NiAs-type TiSe (space group P63/mmc) | DFT (r2SCAN) | max. atomic moment 1.02 μ_B | spontaneous magnetization 0.00 T | abs(P(EF)) 0.0 % | E(lowest non-FM order) − E(FM) -57 meV per magnetic atom
Li3Co2RuO6 (lithium cobalt ruthenium oxide) (space group C2/m) | DFT (r2SCAN) | max. atomic moment 0.62 μ_B | spontaneous magnetization 0.00 T | E(lowest non-FM order) − E(FM) -4 meV per magnetic atom
Heusler Co2TiGa | DFT (r2SCAN) | max. atomic moment 1.17 μ_B | spontaneous magnetization 0.00 T | abs(P(EF)) 0.0 % | E(lowest non-FM order) − E(FM) -41 meV per magnetic atom; vs experimental value: saturation moment per atom 0.2 μB (L2_1)
CsFeNiAs2 (cesium iron nickel arsenide) (space group Pmma) | DFT (r2SCAN) | max. atomic moment 2.98 μ_B | spontaneous magnetization 0.00 T | abs(P(EF)) 0.0 % | E(lowest non-FM order) − E(FM) -345 meV per magnetic atom
cubic perovskite LaCuO3 | DFT (r2SCAN) | max. atomic moment 0.67 μ_B | spontaneous magnetization 0.00 T | E(lowest non-FM order) − E(FM) -52 meV per magnetic atom
TiNbVMoC4 (space group P3m1) | DFT (r2SCAN) | max. atomic moment 0.31 μ_B | spontaneous magnetization 0.04 T | abs(P(EF)) 20 % | E(lowest non-FM order) − E(FM) 0.0 meV per magnetic atom
Zr5FeSn3 intermetallic (space group P63/mcm) | DFT (r2SCAN) | max. atomic moment 2.40 μ_B | spontaneous magnetization 0.07 T | abs(P(EF)) 1 % | E(lowest non-FM order) − E(FM) 20 meV per magnetic atom
Mn2ScRuO6 (manganese scandium ruthenium oxide) (space group R3) | r2SCAN+U | max. atomic moment 4.02 μ_B | spontaneous magnetization 0.73 T | E(lowest non-FM order) − E(FM) 55.4 meV per magnetic atom
MnCoGe (manganese cobalt germanide) (space group Ima2) | DFT (r2SCAN) | max. atomic moment 3.49 μ_B | spontaneous magnetization 1.31 T | abs(P(EF)) 4 % | E(lowest non-FM order) − E(FM) 111 meV per magnetic atom; vs experimental value: MnCoGe (hexagonal Ni2In-type, P63/mmc): ordered moment 2.4 μB (for Mn, NMR); MnCoGe (orthorhombic TiNiSi-type, Pnma): saturation moment per atom 1.287 μB (literature measurement)
NiF (nickel fluoride) (space group I-4m2) | DFT (r2SCAN) | max. atomic moment 1.15 μ_B | spontaneous magnetization 0.64 T | abs(P(EF)) 76 % | E(lowest non-FM order) − E(FM) 5 meV per magnetic atom
KMnO2 (space group P21/m) | hybrid DFT (HSE06) | max. atomic moment 3.27 μ_B | spontaneous magnetization 0.00 T | E(lowest non-FM order) − E(FM) -55 meV per magnetic atom
MnZrN (manganese zirconium nitride) (space group P4/mmm) | r2SCAN+rVV10 | max. atomic moment 3.72 μ_B | spontaneous magnetization 0.43 T | abs(P(EF)) 31 % | E(lowest non-FM order) − E(FM) -134 meV per magnetic atom
CsVMoCl6 (cesium vanadium molybdenum chloride) (space group P3m1) | DFT (PBE) | max. atomic moment 2.03 μ_B | spontaneous magnetization 0.00 T
Y2MnRhO6 (yttrium manganese rhodium oxide) (space group P21/c) | DFT (PBE) | max. atomic moment 2.94 μ_B | spontaneous magnetization 0.00 T | E(lowest non-FM order) − E(FM) -32 meV per magnetic atom
UIrGe (uranium iridium germanide) (space group Pnma) | DFT (PBE) | max. atomic moment 1.45 μ_B | spontaneous magnetization 0.00 T | abs(P(EF)) 0.0 % | E(lowest non-FM order) − E(FM) -17 meV per magnetic atom; vs experimental value: ordered moment 0.36 μB (TiNiSi type, single crystal, for U, neutron diffraction)
Eu3Sn intermetallic (space group Pm-3m) | DFT (r2SCAN) | max. atomic moment 7.10 μ_B | spontaneous magnetization 1.99 T | abs(P(EF)) 51 % | E(lowest non-FM order) − E(FM) 30 meV per magnetic atom